Simulation summary

Within r2SCAN, ScZrMo2C3 (Cm) is found to have an average Bader charge of Sc of 1.67 e, an average Bader charge of Zr of 1.78 e, an average Bader charge of Mo of 0.90 e and an average Bader charge of C of -1.75 e.

Nb4Ti4Zn (#139) was studied in r2SCAN, where its interband imaginary permittivity ε″ at 0.5 eV equals 104, its interband imaginary permittivity ε″ at 0.75 eV equals 75, its interband imaginary permittivity ε″ at 1 eV equals 52, its interband imaginary permittivity ε″ at 1.25 eV equals 40, its interband imaginary permittivity ε″ at 1.5 eV equals 36 and its interband imaginary permittivity ε″ at 2 eV equals 25.

Au2BaLa (#123) was studied in r2SCAN, where its (ρλ)_max (worst transport axis) equals 14.1 ×10⁻¹⁶ Ω m².

gamma-ILiO3 was studied in r2SCAN, where its distance between the nearest iodine and oxygen atoms equals 1.80 Å and its distance between the nearest lithium and oxygen atoms equals 1.96 Å.

Ac3Ga6O14 (#150) was studied in r2SCAN, where its saturation magnetic polarisation Js equals 0.037 T and its Fermi-level spin polarization equals -100 %.

Within r2SCAN, Sc4AuC2Sb (P-6m2) is found to have a Sc 3d orbital occupancy per atom of 1.8, an Au 5d orbital occupancy per atom of 9.7, an Au 5d-band center vs. EF (occupied states) of -5.02 eV, a C 2p orbital occupancy per atom of 3.5, a C 2p-band center vs. EF (occupied states) of -2.25 eV and a Sb 5s orbital occupancy per atom of 1.7.

Zr2AuZn2 (P4/mbm) was studied in r2SCAN, where its interband imaginary permittivity ε″ at 3 eV equals 10 and its interband imaginary permittivity ε″ at 5 eV equals 8.4.

Ga2Ni9Sb (#123) was studied in r2SCAN, where its (ρλ)_max (worst transport axis) equals 147 ×10⁻¹⁶ Ω m².

Cs2Cu3F12Sn (#14) was studied in HSE06, where its maximum magnitude of the atomic-sphere moment μ(Cu) equals 0.82 μB. Experimentally, it has an ordered moment of 0.52 μB (monoclinic low-temperature phase, for Cu, 10 K, neutron powder diffraction).

Within r2SCAN+U shifted to the HSE06 gap, Sm5V2O12 (C2/m) is found to have a long-wavelength index of refraction of 2.28, a high-frequency dielectric constant of 5.20, a real part of the complex refractive index at 589 nm of 1.98, a birefringence in the long-wavelength limit of 0.369, an optical anisotropy Δn (589 nm) of 1.330 and an absorption threshold for vertical transitions at α = 1 μm⁻¹ of 1.73 eV.

Within r2SCAN, Al20ThV2 (#227) is found to have a Th 6d orbital occupancy per atom of 3.2, a Th 6d-band center vs. EF (occupied states) of -3.41 eV, a Th 5f orbital occupancy per atom of 0.8, a Th 5f-band center vs. EF (occupied states) of -1.02 eV, a V 3d orbital occupancy per atom of 4.3 and a V 3d-band center vs. EF (occupied states) of -2.18 eV.

CsF8H2Pt (#2) was studied in r2SCAN shifted to the HSE06 gap, where its theoretical offset of the absorption onset above the band gap equals 0.81 eV, its absorption threshold for vertical transitions at α = 10 μm⁻¹ equals 2.61 eV, its 589 nm absorption coefficient due to k-conserving transitions equals 0.25 per μm and its ideal solar cell efficiency η (thickness L = 0.5 μm, direct absorption) equals 4.7 %.